At the PW91 level, Zr₄CdAlC₂ (space group P-6m2) shows a cell volume per atom of 17.8 A^3/atom.

At the r2SCAN level, VAlO₃ (space group R3c) (FM spin arrangement) (remark: doubtful: it includes the strain energy of another functional's geometry) shows a formation energy from the elements of -2.97 eV atom⁻¹.

According to PBE, NiB (space group Pm-3m) (remark: without LO-TO splitting) has an ω_max(Γ) of 311 1/cm.

At the PBE+U level, EuRhGa (space group Pnma) shows a formation energy from the elements of -0.60 eV atom⁻¹.

At the PW91 level, A-type Y₂O₃ shows a calculated minimum direct band gap of 4.409 eV. When Y2O3 (Ia-3) is measured, the band gap is 5.6 eV (approximate value).

According to PBE, Mn₂SSe (space group C222) (remark: doubtful) has a formation energy from the elements of -0.58 eV atom⁻¹.

According to PBEsol, CdZnHf₂O₆ (space group R3) has a lowest Γ-point phonon frequency excluding acoustic modes (imaginary reported as negative) of 106.0 1/cm, a mean electronic dielectric constant ε∞ of 4.697, an isotropically averaged refractive index n(λ → ∞) of 2.167 and a linear birefringence (e-ray index minus o-ray index) of -0.111.

At the vdW-DF2 level, LiNbO3-type LiTaO₃ shows a calculated minimum direct band gap of 3.742 eV. In the lab, LiTaO3 (R3c) shows a smallest direct gap of 4.9 eV (298 K).

According to rev-vdW-DF2, ZrWS₄ (space group P2/m) (P = 0.5 GPa) has a longest Zr bond length in the first coordination shell of 2.545 Å and a relative volume change of -1.183 %.

According to PBEsol, ScInO₃ (space group R3c) (-1% equibiaxial strain in (10-10)) has a unit-cell parameter c of 14.27 Å, a crystallographic density Dx of 5.743 g/cm³, an average nearest-neighbor distance ⟨dNN⟩ of 2.062 Å, a distance from indium to the closest atom in its first coordination shell of 2.113 Å, a longest In bond length in the first coordination shell of 2.277 Å and a lattice strain Δd/d0 of the (10-10) planes of 0.951 %.

According to HSE06@PBE, Zn₂SSe (space group P3m1) (+3% equibiaxial strain in (0001)) has a calculated VBM–CBM gap of 2.31 eV.

According to r2SCAN+D4, wurtzite InAs (remark: without LO-TO splitting) has an ω_max(Γ) of 215 1/cm. Measurements on InAs (P63mc) find a highest zone-centre phonon of 217.2 cm⁻¹ (nanostructure, 78 K, Raman scattering).

At the PBEsol level, Cs₂HgCl₄ (space group P2₁) shows a formation energy from the elements of -1.47 eV atom⁻¹.

According to PBE+U, MgCo₃V₄O₁₂ (space group C2/m) has a cell volume per atom of 10.2 A^3/atom.

According to MACE-MPA-0 (machine-learned potential), SnGePb₆ (space group Amm2) (remark: doubtful: it relaxed to a cell whose proportions differ from the given one's by over 8%) has a formation energy from the elements of 0.10 eV atom⁻¹.

At the r2SCAN0 level, K₂CdZnP₂ (space group P-6m2) (same cell size and shape as K₂CdZnAs₂) shows a calculated VBM–CBM gap of 1.64 eV.

According to PBEsol, Li₃Ga (space group Fm-3m) has a crystallographic density Dx of 2.425 g/cm³, an average nearest-neighbor distance ⟨dNN⟩ of 2.721 Å, a lattice constant a of 6.283 Å and a ⟨dNN⟩ (Li site, 8-fold coordination) of 2.721 Å.

According to PBE, BaFe₂SnO₆ (space group P4/mmm) has a cell volume per atom of 11.9 A^3/atom.

At the PET-MAD-S 1.6 (machine-learned potential) level, Fe₂Co (space group R32) (-2.25% equibiaxial strain in (0001)) shows an E(ε) − E(0) of 19.63 meV/atom and a half-trace of the in-plane stress tensor (compression negative) of -14.86 GPa.

At the PBEsol level, Cu₃In₂AlO₆ (space group C2/m) (biaxially strained by +3% in the (001) plane, cell otherwise fixed) (remark: doubtful) shows a mh* (harmonic average over directions) of 2.463 m_0 and an E(ε) − E(0) of 25.12 meV/atom.

According to SevenNet-l3i5 (machine-learned potential), Hg2GaAlO4 (space group P-3m1) (remark: without LO-TO splitting) has an ω_max(Γ) of 611 1/cm.

At the TPSS level, ThAu2Al2 (space group P4/nmm) shows a calculated VBM–CBM gap of 0.00 eV.

According to PBE, BaAl₂HfO₆ (space group R32) has a cell volume per atom of 11.2 A^3/atom.

According to r2SCAN, antifluorite Be₂Si (-0.5% equibiaxial strain in (001)) has a density of states within about 0.2 eV of the Fermi energy of 0.121 states/eV per atom, an E(ε) − E(0) of 0.255 meV/atom and a half-trace of the in-plane stress tensor (compression negative) of -0.717 GPa.